1. MgAl2Te4 (space group I422): GGA-PBEsol density of states within about 0.2 eV of the Fermi level 0.084 states/eV per atom
2. GaB3As3Sb (space group Cm): GGA-PBEsol density of states within about 0.2 eV of the Fermi level 0.148 states/eV per atom, shear modulus (Hill average) 56.17 GPa, Young's modulus (Hill average) 141.9 GPa, Poisson's ratio (Hill average) 0.263, Vickers hardness (empirical estimate) 8.482 GPa, longitudinal speed of sound in a polycrystal 5.583 km/s
3. CoPdNi2 (space group R3m), +1.2% biaxial strain in the (0001) plane: DFT-LDA density of states within about 0.2 eV of the Fermi level 1.363 states/eV per atom, mean Fermi velocity 2.572 10⁵ m/s, spin polarisation near the Fermi level -71.15 %, largest spin moment on one atom 1.753 μB
4. W2VSi2Ge (space group Cmmm): GGA-PBEsol density of states within about 0.2 eV of the Fermi level 0.663 states/eV per atom, Drude plasma energy (mean over directions) 6.464 eV, resistivity times mean free path, ρλ (mean over directions) 7.424 10⁻¹⁶ Ω m²
5. Y3Mg2In (space group P4/mmm), on the lattice of Y3Ag2In: MN15-L density of states within about 0.2 eV of the Fermi level 0.913 states/eV per atom
6. TaPdGe2 (space group P4/nmm), using the TaCuGe2 cell parameters: r2SCAN meta-GGA density of states within about 0.2 eV of the Fermi level 0.472 states/eV per atom
7. Cu2Ge (space group Fm-3m): r2SCAN-L density of states within about 0.2 eV of the Fermi level 0.392 states/eV per atom, mean Fermi velocity 10.12 10⁵ m/s
8. Ta2NbIn (space group P4/mmm), on the lattice of Zr2NbIn: OFR2 density of states within about 0.2 eV of the Fermi level 0.570 states/eV per atom
9. Ti2Ge (space group P-62m): LAK density of states within about 0.2 eV of the Fermi level 0.534 states/eV per atom
10. MgAgSb (space group P6_3mc): GGA-PBEsol density of states within about 0.2 eV of the Fermi level 0.161 states/eV per atom, shear modulus (Hill average) 14.63 GPa, Young's modulus (Hill average) 40.86 GPa, elastic constant C11 92.36 GPa, elastic constant C12 78.03 GPa, elastic constant C13 37.96 GPa; vs experiment: MgAgSb (I-4c2): Young's modulus = 55 GPa (polycrystal, nanostructure, indentation)
11. EuCa3Zn2 (space group P4mm): PBEsol+U density of states within about 0.2 eV of the Fermi level 0.746 states/eV per atom, spin polarisation near the Fermi level 0.55 %, largest spin moment on one atom 6.783 μB
12. In2Al2N3Sb (space group Pmm2): GGA-PBEsol density of states within about 0.2 eV of the Fermi level 0.206 states/eV per atom
13. Y3Zn (space group P4/mmm): rMS-RPBEl density of states within about 0.2 eV of the Fermi level 1.274 states/eV per atom, mean Fermi velocity 2.256 10⁵ m/s
14. Zr3S5Te (space group P3m1): r2SCAN+D3(BJ)-ATM density of states within about 0.2 eV of the Fermi level 0.199 states/eV per atom
15. Al3Ga2N4As (space group R3m): PBEsol+D3(BJ) density of states within about 0.2 eV of the Fermi level 0.131 states/eV per atom
16. CuInPbTe3Se (space group P1), using the CuInSnTe3Se cell parameters: DFT-LDA density of states within about 0.2 eV of the Fermi level 0.193 states/eV per atom